According to DFT-r2SCAN, K$_3$YU$_2$O$_9$ in P-3m1, no. 164 has an E$_{hull}$ of 9 meV atom⁻¹, an atomization energy per atom of 5.99 eV/atom, a crystal density of 5.81 g/cm3 and an energy of formation including the spin-orbit interaction of -3.144 eV/atom.
According to r2SCAN+rVV10, MgWO3(TeO3) in R3 has a W 5d orbital occupancy per atom of 3.1, an occupied W 5d band center relative to the valence band maximum of -4.06 eV, a Te 5s orbital occupancy per atom of 1.4, an occupied Te 5s band center relative to the valence band maximum of -7.66 eV, a Te 5p orbital occupancy per atom of 1.7 and an occupied Te 5p band center relative to the valence band maximum of -4.36 eV.
According to r2SCAN+U, CdNpVO6 in C2/c has a mean atoms-in-molecules (AIM) charge on Cd of 1.43 e, a mean atoms-in-molecules (AIM) charge on Np of 2.68 e, a mean atoms-in-molecules (AIM) charge on V of 2.26 e and a mean atoms-in-molecules (AIM) charge on O of -1.06 e.
According to r2SCAN+rVV10, BeGa$_2$Te$_4$ in I-4, no. 82 has an E$_{hull}$ of 0.0 meV atom⁻¹, an atomization energy per atom of 3.26 eV/atom, a crystal density of 5.52 g/cm3 and an energy of formation including the spin-orbit interaction of -0.404 eV/atom.
According to DFT-r2SCAN, Ta$_3$WMn$_4$ in Pmmm, no. 47 (remark: metallic, and in good metals electrons carry most of the heat) has a B/G of 2.01, a longitudinal sound velocity of 5.61 km/s, a shear-wave speed c$_s$ of 3.07 km/s, a mean acoustic wave velocity of 3.42 km/s, a T$_D$ of 424 K and a κ$_{min}$ of 1.1 W/(m·K).
At the DFT-r2SCAN level, Ti2TaAl in P4/mmm shows a heat of formation of -0.2 eV/atom.
At the r2SCAN+rVV10 level, Li$_2$Hf(OH)$_6$ in R-3, no. 148 shows an energy offset between the first and second valence bands of 0.00 eV.
According to DFT-r2SCAN, LaZn$_3$Ge$_2$ in C2/m, no. 12 has a principal EFG component V$_{zz}$ at the La site of 3.84 ×10²¹ V/m², a La quadrupolar asymmetry parameter η$_Q$ of 0.60, an absolute value of eQV_zz/h at the lanthanum nucleus of 19.1 MHz and a maximum lanthanum nuclear quadrupole resonance (NQR) frequency of 3.95 MHz.
At the DFT-r2SCAN level, Zr$_2$Cu$_2$P$_3$ in C2/m, no. 12 shows a Zr 4d orbital occupancy per atom of 3.1, a centre of gravity of the occupied Zr 4d states with respect to the Fermi energy of -3.29 eV, a Cu 3d orbital occupancy per atom of 9.7, a centre of gravity of the occupied Cu 3d states with respect to the Fermi energy of -4.02 eV, a P 3p orbital occupancy per atom of 4.0 and a centre of gravity of the occupied P 3p states with respect to the Fermi energy of -4.21 eV.
According to DFT-r2SCAN, HfNb2C3 in Immm has an absolute value of eQV_zz/h at the niobium nucleus of 6.12 MHz and a maximum niobium nuclear quadrupole resonance (NQR) frequency of 1.02 MHz.
At the DFT-r2SCAN level, LiAlB$_2$O$_5$ in C2/c, no. 15 shows a slope of E$_g$ versus pressure of 38.2 meV/GPa, a computed slope of E$_g$ versus the natural logarithm of volume of -2.27 eV, a computed a$_V$ (lowest direct gap) of -2.53 eV and a bulk modulus (K) of 59.3 GPa.
According to DFT-r2SCAN, V$_5$Mn$_4$Fe in P4/mmm, no. 123 has a bulk modulus B of 96 GPa.
Measurements on CN (Pnnm) find a bulk modulus of 365 GPa (single crystal, single-crystal XRD on decompression). At the DFT-r2SCAN level, CN in Pnnm, no. 58 shows a G-modulus of 350 GPa, a Young's modulus of 794 GPa, a Poisson's ratio σ of 0.13, a crystal density of 3.51 g/cm3, a bulk modulus (K) of 346 GPa and an A$_U$ of 0.68.
According to DFT-r2SCAN, Hf2ZrGa in P4/mmm has an ε′(633 nm) of -4.4 and an imaginary relative permittivity (2nk) at 633 nm of 28.
At the DFT-r2SCAN level, Ni$_4$CuSb in C2/m, no. 12 shows an imaginary part of the dielectric constant due to interband transitions at 3 eV of 9.8 and an imaginary part of the dielectric constant due to interband transitions at 5 eV of 8.1.
According to DFT-r2SCAN, NaCuPO4 in P21/c has a heat of formation of -2.0 eV/atom.
According to DFT-r2SCAN, Sc$_2$HfZn$_3$ in P4/mmm, no. 123 has a G-modulus of 51.1 GPa, a Young's modulus of 130 GPa, a Poisson's ratio σ of 0.27, a crystal density of 7.08 g/cm3, a bulk modulus (K) of 94.5 GPa and an A$_U$ of 1.7.
According to DFT-r2SCAN, Li$_3$AuSe$_2$ in Ibam, no. 72 has a first-neighbor distance r(Au–Se) of 2.44 angstrom and a first-neighbor distance r(Li–Se) of 2.61 angstrom.
At the DFT-r2SCAN level, EuMnRhGe$_2$ in I-4m2, no. 119 shows a principal EFG component V$_{zz}$ at the Eu site of -4.46 ×10²¹ V/m², a Eu quadrupolar asymmetry parameter η$_Q$ of 0.24, an absolute value of eQV_zz/h at the europium nucleus of 97.3 MHz, a maximum europium nuclear quadrupole resonance (NQR) frequency of 28.9 MHz, a principal EFG component V$_{zz}$ at the Mn site of -0.92 ×10²¹ V/m² and a Mn quadrupolar asymmetry parameter η$_Q$ of 0.45.
According to DFT-r2SCAN, Pd6Pt5Cu in Cmmm has an unscreened Drude plasma frequency ħω_p of 4.84 eV, a minimum Drude plasma frequency over polarization directions of 4.25 eV, a plasmonic figure of merit −ε′/ε″ at 633 nm of 1.1, a solar absorptance α$_s$ (opaque) of 22 %, a T$_{vis}$ of a 10 nm film of 20 % and a bandwidth of hyperbolic dispersion of 0.00 eV.
At the r2SCAN shifted to the HSE06 gap level, MgSnTeO$_6$ in P321, no. 150 shows a RI (long-wavelength limit) of 1.86, a high-frequency dielectric constant of 3.48, a refractive index at 589 nm of 1.89, a zero-frequency electronic birefringence Δn(0) of 0.050, a birefringence (λ = 589 nm) of 0.051 and an Abbe no. of 42.
At the DFT-r2SCAN level, L12 Pd$_3$Sn shows a G-modulus of 61.8 GPa, a Young's modulus of 165 GPa, a Poisson's ratio σ of 0.34, a crystal density of 11.3 g/cm3, a bulk modulus (K) of 167 GPa and an A$_U$ of 0.24.
According to DFT-r2SCAN, Ag$_2$V$_2$O$_7$ in C2/m, no. 12 has a principal EFG component V$_{zz}$ at the Ag site of -6.73 ×10²¹ V/m², an Ag quadrupolar asymmetry parameter η$_Q$ of 0.40, a principal EFG component V$_{zz}$ at the V site of 4.13 ×10²¹ V/m², a V quadrupolar asymmetry parameter η$_Q$ of 0.01, an absolute value of eQV_zz/h at the vanadium nucleus of 5.19 MHz and a maximum vanadium nuclear quadrupole resonance (NQR) frequency of 1.11 MHz.
According to r2SCAN+U, Co$_3$(SeO$_3$)$_3$·H$_2$O in P-1, no. 2 has a G-modulus of 22.7 GPa, a Young's modulus of 57.6 GPa, a Poisson's ratio σ of 0.27, a crystal density of 4.15 g/cm3, a bulk modulus (K) of 38.2 GPa and an A$_U$ of 0.63.
According to DFT-HSE06, ordered NaGa$_{0.5}$Al$_{0.5}$S$_2$ in I-4, no. 82 has a computed min. direct gap of 4.28 eV and a computed SOC-corrected band gap of 4.28 eV.
At the DFT-r2SCAN level, NaVOF4·H2O in Pna21 shows an E$_{hull}$ of 0.0 meV atom⁻¹, an atomization energy per atom of 4.38 eV/atom and a crystal density of 2.67 g/cm3.
At the DFT-r2SCAN level, SrInGa in Imm2, no. 44 shows a heat of formation of -0.6 eV/atom.
At the DFT-r2SCAN level, Y$_3$Rh$_2$In$_3$ in P-62m, no. 189 shows an absolute value of eQV_zz/h at the indium nucleus of 191 MHz and a maximum indium nuclear quadrupole resonance (NQR) frequency of 30.5 MHz.
According to DFT-r2SCAN, Mg2Ag2Bi in P4/mbm has an abs. cross section per particle volume (small sphere in water, 400–700 nm) of 11 μm²/μm³ and an abs. cross section per particle volume (small sphere in water, 700–1350 nm) of 2.8 μm²/μm³.
At the DFT-r2SCAN level, LaTaSe$_3$ in C2/m, no. 12 shows an imaginary part of the dielectric constant due to interband transitions at 3 eV of 7.1 and an imaginary part of the dielectric constant due to interband transitions at 5 eV of 11.
According to r2SCAN shifted to the HSE06 gap, Ti$_2$O(PO$_4$)$_2$ in P-1, no. 2 has a lowest photon energy with direct absorption coefficient α$_{dir}$ ≥ 1 μm⁻¹ of 4.85 eV, a computed absorption onset relative to the band gap of 0.06 eV, a lowest photon energy with direct absorption coefficient α$_{dir}$ ≥ 10 μm⁻¹ of 5.05 eV, a coefficient of direct absorption for 589 nm light of 0.00 per μm and an ideal PCE at 0.5 μm absorber thickness (direct transitions only) of 0.0 %.
At the r2SCAN+rVV10 level, Tl$_3$Pb$_2$NbS$_6$ in C2/m, no. 12 shows a density of states effective mass for electrons of 4.5 m₀, a 300 K effective density of conduction-band states N$_C$ of 2.4e+20 per cm³, an energy of the next conduction band above the lowest one of 0.04 eV, a m$_h$* of 0.32 m₀, a density-of-states mass m$_d$* for holes of 0.38 m₀ and a VB effective density of states at 300 K of 5.8e+18 per cm³.